Task: estimate the SevenNet-l3i5 (machine-learned potential) result for a neutral In-on-Al antisite (In$_{\mathrm{Al}}$) in AlIn$_{2}$N$_{3}$ (Cmc2$_{1}$, no. 36) (pure-element reservoirs, 36-atom supercell).
Answer: E$_{form}$ 3.34 eV

Q: What does DFT (PBEsol) give for CHfTi (11-20) (R3m, no. 160) (d$_{slab}$ = 4.7 Å)?
A: The surface energy is 3.00 J m⁻².

Task: estimate the rev-vdW-DF2 result for a sheet of PtTe (R-3m) (3 layers).
Answer: density of states within about 0.2 eV of the Fermi energy 0.483 states/eV per atom

Q: What does r2SCAN+rVV10 give for LaMnAs (P4/nmm)?
A: The net magnetic moment μ is 0.95 μB per atom.

Q: What does rev-vdW-DF2 give for F$_{2}$O$_{2}$W (Pmc2$_{1}$, no. 26)?
A: The lattice constant a is 6.521 Å, the b-axis lattice constant is 3.886 Å, the lattice parameter c is 7.703 Å, the ρ is 4.318 g cm⁻³ and the average layer-to-layer distance is 6.521 Å.

Task: estimate the DFT (PBEsol) result for NiPdSi$_{2}$ (0 1 0) (Pmmn, no. 59) (d$_{slab}$ = 8.2 Å).
Answer: surface energy 1.55 J m⁻²

Q: What does DFT (r2SCAN) give for a free-standing 2D crystal of NbS$_{2}$Se$_{4}$Te$_{2}$W$_{3}$?
A: The computed VBM–CBM gap is 0.00 eV.

Q: What does DFT (PBEsol) give for O$_{2}$Rh (1 1 0) (P4$_{2}$/mnm, no. 136) (d$_{slab}$ = 9.5 Å)?
A: The E$_{vac}$ − E$_{F}$ is 6.48 eV.

Q: What does DFT (PBEsol) give for FeNi$_{2}$Pt (Cmmm, no. 65)?
A: The density of states within about 0.4 eV of the Fermi energy is 1.029 states/eV per atom, the electron spin polarization in an energy window around E$_{F}$ is -51.85 %, the Hill shear modulus is 101.8 GPa, the isotropic Young's modulus in the Voigt–Reuss–Hill (VRH) scheme is 266.8 GPa and the maximum local spin moment is 2.919 μ_B.

Q: What does DFT (PBE) give for a neutral O vacancy (site 6 of 6) in HfZr3O8 (Pmm2) (24-atom cell, from the pure elements) (remark: doubtful: it includes the strain energy of another functional's geometry)?
A: The E$_{form}$ is 5.79 eV.

Q: What does rVV10 give for Hg3BiSbS2Cl8 (Cm)?
A: The electron effective mass is 1.53 m_0.

Q: What does DFT-LDA give for a neutral vacancy on the N sublattice (V$_{\mathrm{N}}$) (site 1 of 2) in orthorhombic GeMgN$_{2}$ (Pna2$_{1}$, no. 33) (periodic cell with 32 atoms)?
A: The computed largest E$_{g}$ near the Fermi energy is 1.486 eV and the computed HOMO-LUMO gap is 0.020 eV.
In experiments on GeMgN2 (Pna21), the band gap is 4.28 eV (film, optical transmittance).

Q: What does MACE-MPA-0 (machine-learned potential) give for Ge$_{3}$O$_{8}$Si (P3, no. 143)?
A: The volume is 17.8 Å^3/atom.

Q: What does DFT (r2SCAN) give for the (1 1 0) face of stishovite (O$_{2}$Si) (d$_{slab}$ = 8.9 Å)?
A: The E$_{vac}$ − E$_{CBM}$ is 3.70 eV.
In experiments on O2Si (amorphous), the electron affinity is 0.9 eV (300 K, approximate).

Q: What does DFT (r2SCAN) give for CNbTa (11-20) (P3m1, no. 156) (d$_{slab}$ = 7.8 Å)?
A: The E$_{vac}$ − E$_{F}$ is 3.46 eV.

Task: estimate the DFT (PBEsol) result for the (111) surface of Co (Fm-3m) (12.0 Å film).
Answer: average nearest-neighbor distance 2.405 Å, film thickness (nucleus to nucleus) 9.909 Å and shortest nearest-neighbor distance 2.395 Å

Task: estimate the DFT (PBE) result for AlGa$_{4}$P$_{5}$ (Imm2, no. 44).
Answer: computed lowest direct bandgap 1.769 eV

Task: estimate the DFT (PBEsol) result for IrNiSi$_{2}$Ti$_{2}$ (1 0 0) (Pmn2$_{1}$, no. 31) (d$_{slab}$ = 3.7 Å).
Answer: density of states within about 0.2 eV of the Fermi energy 1.016 states/eV per atom

Task: estimate the revPBE+D3(BJ) result for AlBIn$_{2}$N$_{4}$ (1 0 0) (I-4, no. 82) (d$_{slab}$ = 11.4 Å).
Answer: E$_{vac}$ − E$_{CBM}$ 4.52 eV

Q: What does DFT (PBEsol) give for the neutral vacancy (V$_{\mathrm{Si}}$) in Si-II (pure-element reservoirs, 32-atom supercell)?
A: The E$_{form}$ is 1.13 eV.
When Si (Fd-3m) is measured, the vacancy formation energy is 3.6 eV (error 0.5 eV).

Q: What does DFT (PBE) give for Ruddlesden-Popper MnO$_{4}$Sr$_{2}$ (0 0 1) (d$_{slab}$ = 18.8 Å) (remark: not the ground state; doubtful)?
A: The E$_{vac}$ − E$_{F}$ is 3.35 eV.

Q: What does DFT-LDA give for Ge substituting for Al (next to 2 Ir and 6 Rh) in IrRh2Al3 (C2/m) (1 in 12)?
A: The density of states within about 0.4 eV of the Fermi energy is 0.359 states/eV per atom.

Q: What does DFT (PBE) give for Ga$_{3}$In$_{3}$Se$_{5}$Te (Pm, no. 6) (remark: doubtful)?
A: The energy of mixing ΔE$_{mix}$ (reference states: InGaTe$_{2}$ and InGaSe$_{2}$, both in space group P2/m) is 10.62 meV atom⁻¹.

Task: estimate the DFT (PBEsol) result for Al substituting for Pb (next to 4 Se and 2 Te) in Pb4TeSe3 (Pm-3m) (1 in 16).
Answer: lattice constant a 6.189 Å, average bond length at the dopant site (6 nearest neighbors) 2.983 Å and volume change per atom -0.532 %